Calculated properties

| compound | symmetry | case | method | remark | result | experiment |
|---|---|---|---|---|---|---|
| In1 N4 Sc3 | P-43m | - | PET-MAD-S 1.6 (machine-learned potential) | - | atomic volume 14.8 Å3/atom | - |
| Hf1 N2 V1 (11-20) surface | P-6m2 | slab thickness = 5.9 Å | MACE-MPA-0 (machine-learned potential) | - | surface energy γ 1.82 J/m² | - |
| Ge2 Ni1 Pd1 | P2_1/m | - | PET-OMat-S (machine-learned potential) | without LO-TO splitting | maximum zone-center phonon frequency (no LO-TO splitting) 246 cm-1 | - |
| Ge1 Si1 Ti2 (110) surface | P2/m | slab thickness = 9.1 Å | DFT (PBE) | - | DOS within ~0.2 eV of EF 0.768 states/eV per atom | - |
| Al4 N6 Sc1 Y1 | Cm | germanium-for-nitrogen substitution (Ge_N) (site 2 of 4), 1-in-18 replacement | DFT (PBE) | - | net magnetic moment of the simulation cell (spin only) 1 μ_B; highest spin moment of any atom 0.580 μ_B | - |
| Al1 Ga1 O3 | R32 | neutral oxygen vacancy (V_O) (site 2 of 2), 40 atoms per supercell | PBEsol+D3 | - | computed max. energy gap near EF 3.226 eV; computed electronic gap between occupied and empty levels 3.226 eV | Al1 Ga1 O3 (alloy, R-3c): band gap = 6.45 eV (film, XPS energy-loss onset) |
| C2 Ta1 Zr1 (110) surface | P4/mmm | slab thickness = 9.2 Å | PET-MAD-S 1.6 (machine-learned potential) | - | surface energy γ 1.61 J/m² | - |
| Al6 As2 P1 Sb3 | Pm | - | DFT (r2SCAN) | - | E_form -0.41 eV/atom | - |
| wurtzite ZnSe | P63mc | (10-10) surface, 13.8 Å film | PBE+D3(BJ) | - | ionization potential 5.61 eV | ZnSe (F-43m): ionisation energy = 6.76 eV |
| InGa5N6 | R3 | - | RPBE | - | computed max. energy gap near EF 1.592 eV; computed electronic gap between occupied and empty levels 1.592 eV | - |
| Cd3 O4 Zn1 | P-43m | neutral cadmium vacancy (V_Cd), 32 atoms per supercell | HSE06+D3(BJ)-ATM | - | computed max. energy gap near EF 0.676 eV; computed electronic gap between occupied and empty levels 0.000 eV; net magnetic moment of the simulation cell (spin only) 2 μ_B; highest spin moment of any atom 0.387 μ_B | undoped Cd3 O4 Zn1 (alloy, Fm-3m): optical gap = 2.8 eV |
| Co2 Mo1 Ti3 (110) surface | Fmm2 | slab thickness = 4.3 Å | DFT (LDA) | - | WF 3.62 eV | - |
| indium nitride (11-20) surface | - | slab thickness = 5.3 Å | DFT (PBE) | - | average nearest-neighbor distance 2.110 Å; film thickness (nucleus to nucleus) 3.663 Å; minimum distance between any two atoms 2.081 Å | - |
| InTe | R3m | sheet, 1 layer | SevenNet-l3i5+D3(BJ) (machine-learned potential) | - | energy of cleavage 0.28 J/m² | - |
| Sn2Si3 | R3m | neutral Si vacancy (site 2 of 6), 30-atom cell, Si-rich | MACE-MPA-0 (machine-learned potential) | - | formation energy E_f 1.09 eV | - |
| Ge7 Si1 | R3 | neutral germanium vacancy (V_Ge) (site 2 of 3), 32 atoms per supercell | DFT (PBE) | - | DOS within ~0.4 eV of EF 0.220 states/eV per atom | - |
| Al1 Ga1 N1 P1 | P3m1 | - | DFT (PBEsol) | - | atomic volume 15.0 Å3/atom | - |
| C3 Si3 Sn1 Ta1 | Pmm2 | neutral tin self-interstitial (Sn_i), 32-atom supercell, elemental reference states | PET-OMAD-S (machine-learned potential) | - | formation energy E_f -0.15 eV | - |
| Co1 Cu1 Ir1 Ni1 | Pmm2 | - | DFT (PBE) | doubtful | magnetic moment 0.57 μB/atom | - |
| Hf1 Mo1 Si1 | Pnma | - | DFT (PBEsol) | - | E_form -0.75 eV/atom | - |
| zinc telluride (10-10) surface | P6_422 | slab thickness = 6.2 Å | DFT (PBEsol) | - | electron affinity (EA) 3.79 eV | ZnTe (F-43m): electron affinity = 3.5 eV (300 K) |
| PbCdSe2 | R-3m | (11-20) surface, 8.3 Å film | DFT (PBEsol) | - | average nearest-neighbor distance 2.674 Å; film thickness (nucleus to nucleus) 6.896 Å; minimum distance between any two atoms 2.603 Å | - |
| Cd2ZnSeTe2 | P3m1 | neutral Zn vacancy, 24-atom cell, from the pure elements | PBE+D4 | - | formation energy E_f 2.17 eV | - |
| Pb1 S2 Zn1 | P6_3mc | gallium-for-lead substitution (Ga_Pb), 1-in-8 replacement | DFT (LDA) | doubtful: it includes the strain energy of another functional's geometry | substitution energy 0.06 eV | - |
| galena (lead sulfide) | Fm-3m | neutral sulfur antisite on the lead site (S_Pb), S-rich case, periodic cell with 32 atoms | DFT (LDA) | doubtful: it includes the strain energy of another functional's geometry | formation energy E_f 1.32 eV | - |
| Hf2TiC3 | Immm | - | WC | doubtful: it includes the strain energy of another functional's geometry | E_form -1.01 eV/atom | - |
| Ge1 Sn1 Te2 (010) surface | Cm | slab thickness = 4.3 Å | DFT (PBEsol) | - | ionization potential 4.50 eV | - |
| In2GaAs3 | Imm2 | - | DFT (r2SCAN) | - | computed band gap 0.26 eV | - |
| rock-salt yttrium antimonide (001) surface | - | slab thickness = 15.5 Å | revPBE | - | DOS within ~0.2 eV of EF 0.118 states/eV per atom | - |
| Al5 As2 In1 P4 | P1 | - | revPBE+D3(BJ) | doubtful: it includes the strain energy of another functional's geometry | energy relative to the composition-weighted average of Al5InP6 and Al5InAs6 in their Cm forms 2.273 meV atom⁻¹ | - |
| CdZn2SeTe2 | P3m1 | (11-20) surface, 4.3 Å film | DFT (PBEsol) | - | ionization potential 5.55 eV | - |
| N4 Nb1 Ta2 V1 | Cm | neutral vanadium antisite on the tantalum site (site 1 of 2), 24 atoms per supercell | DFT (r2SCAN) | - | DOS within ~0.4 eV of EF 0.104 states/eV per atom | - |